Calculated properties

- Tl₂HgCl₈ (#12): hybrid DFT (HSE06) theoretical least direct gap 2.79 eV, theoretical band gap with spin-orbit coupling 2.60 eV
- YAl2 (Fd-3m): DFT (r2SCAN) net magnetic moment 0.00 μB per atom
- Sb₃O₄F (#14): r2SCAN+rVV10 volume 17.3 Å³ per atom
- Zn2Ni3SbO8 (R-3m), (01-15) surface: DFT (r2SCAN) surface energy 1.50 J/m²
- ScHf3S6 (C2/m), (010) surface: r2SCAN+rVV10 work function 4.03 eV
- Ta₈Sn (#139): DFT (r2SCAN) volume 18.4 Å³ per atom
- In₂AlP₃ (#119): hybrid DFT (HSE06) net magnetic moment 0.00 μB per atom
- Zr₁₀In₃Sb₃ (#189): r2SCAN+rVV10 formation energy -0.63 eV per atom
- Fe₅Ni₂ (#139), elements: metals: DFT (r2SCAN) energy of the cheapest swap of two unlike atoms 0.42 eV
- BaZnBiAs (I4/mmm), interstitial Br: r2SCAN+rVV10 binding energy of one added Br atom -0.24 eV, volume that one added Br atom takes up 60.5 Å³, change of the cell's net moment with one Br atom added 0.00 μB
- RbFe₂Se₃ (#63): DFT (r2SCAN) largest atomic moment 3.21 μB, magnetisation 0.00 T, lead of parallel spins over the best other order -458 meV per magnetic atom
- Ba₆Sc₂Al₄O₁₅ (#9): DFT (r2SCAN) electronic permittivity 3.73, lowest optical vibration at Γ 40 cm⁻¹, highest vibration at Γ, with the longitudinal shift 829 cm⁻¹
- PbNi₇Al₁₆O₃₂ (#8): r2SCAN+U density 4.76 g/cm³, energy above competing phases 98 meV/atom
- MnFe₂B₄ (#71): DFT (r2SCAN) bulk modulus 233 GPa
- Ag₈In₈NTe₁₅ (#5): HSEsol volume 31.1 Å³ per atom
- Ag₁₆Mg₇CdO₃₂ (#82): DFT (r2SCAN) theoretical band gap 1.22 eV
- Sr₇Mg₁₆PtP₁₆ (#8): DFT-PBEsol bulk modulus 55 GPa
- Y₂Fe₂Si₂B (#8): DFT (r2SCAN) formation energy -0.28 eV per atom
- Ni4AuAl3 (P4/mmm), (112) surface: DFT (r2SCAN) (remark: on (112), next to Ni) barrier to splitting adsorbed H2 in r2SCAN 0.08 eV, transition-state energy for splitting H2 in r2SCAN -0.21 eV
- ZnIn₂SnP₄ (#121): hybrid DFT (HSE06) theoretical least direct gap 1.52 eV
- Y₂C electride: r2SCAN+rVV10 shear modulus 33 GPa, Young's modulus 85 GPa
- AgZnInTe₃ (#8), neutral missing Zn atom: DFT (r2SCAN) change of the net moment by a vacancy 0.00 μB
- ZrVW (Imma), (031) surface: DFT (r2SCAN) work function 3.59 eV
- MgZnSe2 (I-42d), (100) surface: DFT (r2SCAN) surface energy 0.67 J/m²
- CdI2-type SiS2 (P-3m1): rev-vdW-DF2 net magnetic moment 0.00 μB per atom
- Nd3BiTe2 (Cmmm): RPBE adsorption energy of H by RPBE 0.17 eV, adsorption energy of OH by RPBE -1.19 eV, adsorption energy of H less that of OH by RPBE 1.36 eV
- Fe₄Rh₃ (#12): DFT (r2SCAN) shear modulus 80 GPa, Young's modulus 212 GPa
- Ni₂HfSb (#194): r2SCAN+rVV10 volume 15.4 Å³ per atom
- Hf₃BN₂ (#71): DFT (LDA) shear modulus 184 GPa, Young's modulus 446 GPa
- Cu₃SbTe₃ (#148): r2SCAN+rVV10 formation energy -0.01 eV per atom
- CsSCN (#62): DFT (r2SCAN) volume 26.7 Å³ per atom [measured: volume = 26.31 Å³/atom (diffraction)]
- IrWO₆ (#14): DFT (r2SCAN) net magnetic moment 0.00 μB per atom